Simulation summary

| formula | space group | case | lab value | method | remark | result |
|---|---|---|---|---|---|---|
| rhombohedral SrBi2S4 | R-3m, #166 | - | - | r2SCAN+D3(BJ) | - | calculated largest gap near E_F 1.431 eV; calculated ε(lowest unoccupied) − ε(highest occupied) 1.431 eV |
| triclinic Li4TeO5 | P-1, #2 | Mg-for-Li substitution (Mg_Li) (site 2 of 5), 1 out of 16 | - | HSE06 | - | calculated largest gap near E_F 4.133 eV; calculated ε(lowest unoccupied) − ε(highest occupied) 0.000 eV |
| InVO4-I | - | Zr-for-In substitution (Zr_In) (site 2 of 2), 1 out of 4 | - | RS-DDH | - | calculated largest gap near E_F 3.059 eV; calculated ε(lowest unoccupied) − ε(highest occupied) 0.834 eV; total spin moment m_s of the cell 1 μ_B; max. atomic spin moment m_s 0.416 μ_B |
| Hf2SnSe6 | - | neutral vacant Se site (Va_Se) in a sheet, 36-atom simulation cell | - | PBEsol | doubtful | calculated largest gap near E_F 0.469 eV |
| Si6CGe5 | P1 | - | - | LC-ωPBE+SOC | - | calculated largest gap near E_F 4.903 eV; calculated ε(lowest unoccupied) − ε(highest occupied) 4.903 eV |
| GeAs2Te4 | R-3m | - | - | LDA | - | calculated largest gap near E_F 0.265 eV; calculated ε(lowest unoccupied) − ε(highest occupied) 0.265 eV |
| monoclinic Fr2Na3I5 | C2/m, #12 | Mg-for-Na substitution (Mg_Na) (6-fold site), 1 out of 9 | - | PBE0 | - | calculated largest gap near E_F 2.870 eV; calculated ε(lowest unoccupied) − ε(highest occupied) 1.582 eV; total spin moment m_s of the cell 1 μ_B |
| monoclinic RuAsSe | P21/c, #14 | - | - | PBEsol0 | - | calculated largest gap near E_F 1.864 eV; calculated ε(lowest unoccupied) − ε(highest occupied) 1.864 eV |
| epsilon-InSe | - | - | band gap = 1.31 eV (4 K, near-band-edge photoluminescence peak) | HSE06+D3(BJ) | - | calculated largest gap near E_F 1.141 eV; calculated ε(lowest unoccupied) − ε(highest occupied) 1.141 eV |
| orthorhombic Na2CdBr4 | Cmmm, #65 | neutral vacant Br site (Va_Br) (4-fold site), 28-atom simulation cell | - | HSE06 | - | calculated largest gap near E_F 3.349 eV; calculated ε(lowest unoccupied) − ε(highest occupied) 0.000 eV |
| ScCr2AlO6 | R3 | - | - | PBE0 | - | calculated largest gap near E_F 5.219 eV; calculated ε(lowest unoccupied) − ε(highest occupied) 5.219 eV; max. atomic spin moment m_s 2.626 μ_B |
| rhombohedral KRhO2 | R-3m, #166 | - | - | DD-RSH-CAM | - | calculated largest gap near E_F 4.323 eV; calculated ε(lowest unoccupied) − ε(highest occupied) 4.323 eV |
| monoclinic MgCd2Zn3O6 | Pm, #6 | neutral Zn on the Cd site (Zn_Cd) (site 1 of 2), 24-atom simulation cell | - | HSE06 | - | calculated largest gap near E_F 2.018 eV; calculated ε(lowest unoccupied) − ε(highest occupied) 2.018 eV |
| rock salt GaN | - | Co-for-Ga substitution (Co_Ga), 6.25% Co substitution | undoped GaN (wurtzite, P63mc): band gap = 3.39 eV (298 K) | PBE0 | - | calculated largest gap near E_F 2.752 eV; calculated ε(lowest unoccupied) − ε(highest occupied) 2.752 eV |
| orthorhombic SrTe2 | Pnma, #62 | neutral vacant Te site (Va_Te) (8-fold site), 24-atom simulation cell | - | HSE06 | doubtful: the cells may differ in a second way, such as a distortion that only some of them made, so their differences needn't come from the stated change | calculated largest gap near E_F 1.417 eV; calculated ε(lowest unoccupied) − ε(highest occupied) 1.417 eV |
| monoclinic H2MnPCO6 | C2/m, #12 | - | - | r²SCAN | - | calculated largest gap near E_F 2.343 eV; calculated ε(lowest unoccupied) − ε(highest occupied) 2.343 eV |
| Lu3AlO6 | R-3 | neutral Lu interstitial, 40-atom cell | - | PBEsol | - | calculated largest gap near E_F 2.700 eV; calculated ε(lowest unoccupied) − ε(highest occupied) 0.697 eV |
| scheelite-type BaWO4 | - | Mn-for-W substitution (Mn_W), 1 out of 4 | - | r²SCAN | - | calculated largest gap near E_F 1.586 eV; calculated ε(lowest unoccupied) − ε(highest occupied) 0.304 eV |
| monoclinic Mg2Sc3GaO8 | Cm, #8 | neutral Ga on the Sc site (Ga_Sc) (site 1 of 3), 28-atom simulation cell | - | SG4 | - | calculated largest gap near E_F 2.668 eV; calculated ε(lowest unoccupied) − ε(highest occupied) 2.668 eV |
| cubic In2Ge2O7 | - | Rh-for-Ge substitution (Rh_Ge), 1 out of 8 | undoped In2Ge2O7 (C2/m): band gap = 4.43 eV | HSE06 | doubtful | calculated largest gap near E_F 1.620 eV |
| AgGaSe2O8 | C2/m | V substituting for Se, 1 in 8 | - | PBEsol | - | calculated largest gap near E_F 1.077 eV; calculated ε(lowest unoccupied) − ε(highest occupied) 0.000 eV |
| tetragonal InAs | P42/mnm, #136 | neutral vacant In site (Va_In), 32-atom simulation cell | undoped InAs (F-43m): band gap = 0.35 eV (300 K) | HSE06 | - | calculated largest gap near E_F 0.477 eV; calculated ε(lowest unoccupied) − ε(highest occupied) 0.000 eV |
| tetragonal NaLiPo | P4/nmm, #129 | Sb-for-Po substitution (Sb_Po), 1 out of 8 | - | PBEsol | - | calculated largest gap near E_F 0.978 eV; calculated ε(lowest unoccupied) − ε(highest occupied) 0.000 eV |
| cubic Cs2KCrBr6 | Fm-3m, #225 | neutral vacant Br site (Va_Br), 30-atom simulation cell | - | DD-RSH-CAM | doubtful | calculated largest gap near E_F 3.860 eV |
| rhombohedral WMoS3Te | R3m, #160 | - | - | LDA | - | calculated largest gap near E_F 0.369 eV; calculated ε(lowest unoccupied) − ε(highest occupied) 0.369 eV |
| rhombohedral Cs3Ag3P2 | R-3m, #166 | neutral vacant Cs site (Va_Cs) (14-fold site), 32-atom simulation cell | - | HSE06 | - | calculated largest gap near E_F 2.107 eV; calculated ε(lowest unoccupied) − ε(highest occupied) 0.000 eV |
| tetragonal HfO2 | - | Ce-for-Hf substitution (Ce_Hf), 1 out of 8 | undoped HfO2 (monoclinic, P21/c): band gap = 5.7 eV | DSH | - | calculated largest gap near E_F 6.015 eV; calculated ε(lowest unoccupied) − ε(highest occupied) 6.015 eV |
| tetragonal Mg5Zn3O8 | I4/mmm, #139 | Cd-for-Mg substitution (Cd_Mg) (site 2 of 2), 1 out of 10 | - | HISS | - | calculated largest gap near E_F 4.252 eV; calculated ε(lowest unoccupied) − ε(highest occupied) 4.252 eV |
| MgGeP2 | I-42d | Pb substituting for Ge, 12.5% Pb | undoped MgGeP2 (sphalerite, F-43m): band gap = 2.0 eV | HSE06 | - | calculated largest gap near E_F 1.964 eV; calculated ε(lowest unoccupied) − ε(highest occupied) 1.964 eV |
| MgCd5Te6 | R3 | - | - | HSE06 | - | calculated largest gap near E_F 1.817 eV; calculated ε(lowest unoccupied) − ε(highest occupied) 1.817 eV |
| tetragonal Ca4BiTe2Br | I4/mmm, #139 | I-for-Te substitution (I_Te), 1 out of 10 | - | HSE06 | - | calculated largest gap near E_F 1.778 eV; calculated ε(lowest unoccupied) − ε(highest occupied) 0.000 eV |
| tetragonal Ga4AsSb3 | P-4m2, #115 | - | GaAs0.25Sb0.75 (alloy, F-43m): band gap = 0.68 eV (polycrystal, 300 K, optical) | r²SCAN | - | calculated largest gap near E_F 0.326 eV; calculated ε(lowest unoccupied) − ε(highest occupied) 0.326 eV |